Calculated properties

* Na2Ba6Nb2O9(PO4)2 (P-3m1): r²SCAN magnetic moment 0.00 μB/atom
* Ba4LaO5 (I4, No. 79), (1 0 1) slab: r²SCAN surface energy per unit area 0.50 J m-2
* Y3InN2 (P63/mmc), (0001) surface: r²SCAN surface energy per unit area 1.48 J m-2
* rock-salt CdS, Be_i defect: r²SCAN lattice volume expansion due to a single beryllium interstitial 16.1 Å3, total magnetic moment of the cell with one extra Be atom relative to the pristine cell 0.00 μB
* Sr2MgCu2 (Immm, No. 71): r2SCAN+rVV10 ρ 4.16 g/cm3, crystal binding energy relative to isolated atoms 2.80 eV/atom, D(E_F) 0.548 per eV per atom
* orthorhombic perovskite CaCrO3: r2SCAN+U+rVV10, without spin-orbit coupling, over all directions electron band mass 9.73 m_0
* Sr3(BO3)2 (Pnnm): HSE theoretical minimum vertical gap between the valence and conduction bands 5.30 eV
* BaSrHfSnO6 (F-43m, No. 216): r²SCAN B_0 169 GPa
* ordered CuInTe1.5S0.5 (C2, No. 5): HSE theoretical minimum vertical gap between the valence and conduction bands 0.95 eV, theoretical band gap including spin-orbit coupling 0.77 eV
* MnCo5Al4 (P4/mmm, No. 123), (1 1 0) slab: r²SCAN surface energy per unit area 2.30 J m-2
* La5InSe4 (I4/m, No. 87), (3 1 0) slab: RPBE E_ads(H) from RPBE -0.14 eV
* Fe5Ge (P-3m1, No. 164), O_i defect: r²SCAN lattice volume expansion due to a single oxygen interstitial 10.7 Å3, total magnetic moment of the cell with one extra O atom relative to the pristine cell 1.16 μB
* Zr2RhAu5 (P4mm, No. 99), non-spin-polarized: r²SCAN ρ 14.58 g/cm3, crystal binding energy relative to isolated atoms 4.77 eV/atom, D(E_F) 0.454 per eV per atom
* Ta18MoGe11 (P1, No. 1), non-spin-polarized: r²SCAN volume 16.6 Å^3/atom
* anatase TiO2, F_i defect: the study of a defect (r2SCAN, against HSE06's band edges) defect formation energy for a midgap Fermi level, minimized over the allowed atomic chemical potentials 2.04 eV, formation energy of the interstitial with the Fermi level at midgap, referenced to the pure element -0.65 eV
* MgHgSi2As4 (I-4): r2SCANh theoretical bandgap energy 1.64 eV
* ordered Cd0.75Zn0.25Se (P-43m, No. 215): r2SCAN+rVV10 (remark: no self-trapped carrier was found) hole self-trapping energy 0.00 eV
* HgCd2O3 (R-3m, No. 166): HSE theoretical bandgap energy 1.31 eV
* Fe9Co7 (Pm-3m, No. 221): GGA-PBEsol maximum magnetic moment on an individual atom 2.70 μB, saturation magnetic polarisation J_s 2.39 T, magnitude of the spin polarization at the Fermi level 47 %, energy of the lowest non-ferromagnetic order relative to the ferromagnetic state 89 meV per magnetic atom
* Li2Ni3Si3O10 (C2/c, No. 15): r2SCAN+U (remark: the magnetic order is undecided) magnetic moment 0.11 μB/atom
* orthorhombic SrSnO3 (Pnma, No. 62): GGA-PBEsol volume 13.2 Å^3/atom [experiment: volume 13.13 Å³/atom (diffraction)]
* Ag2GeS3 (Cmc21, No. 36): an optimally tuned hybrid (PBE-based, with a spin-orbit correction) excess of the minimum direct energy gap over E_g as predicted by the optimally tuned hybrid 0.16 eV
* ordered Ca7Cd0.5Zn0.5O8 (P4/mmm, No. 123): HSE heat of formation -2.76 eV/atom
* Hg3Cd8MoTe12 (P1, No. 1), (1 0 -1) slab: r2SCAN+rVV10 surface energy per unit area 0.33 J m-2